Calculated properties

Al5NAs4 (Imm2) | SCAN+rVV10 | volume per atom: 20 Å^3/atom
ScTlF<sub>6</sub> (R-3), at a pressure of 10 GPa | MACE-MPA-0 (machine-learned potential) | volume per atom: 13 Å^3/atom
NbHf<sub>2</sub>C<sub>3</sub> (P-3m1), +0.8% uniaxial deformation along [0001] | r²SCAN+SOC | volume per atom: 12 Å^3/atom
ordered Cd<sub>0.5</sub>Hg<sub>0.5</sub>Te (Pmn2<sub>1</sub>), at a pressure of 1 GPa | HSE06 | volume per atom: 35 Å^3/atom
TiB (Pnma) | PBEsol | volume per atom: 10 Å^3/atom; vs measured: volume = 10.67 Å³/atom (diffraction)
Zn<sub>2</sub>SbBr (P-4m2) | PBEsol | volume per atom: 28 Å^3/atom
AlAuAgAsS<sub>4</sub> (P1) | PBEsol | volume per atom: 21 Å^3/atom
Ni<sub>2</sub>IrRuSi<sub>8</sub> (P4/mmm) | mBEEF | volume per atom: 14 Å^3/atom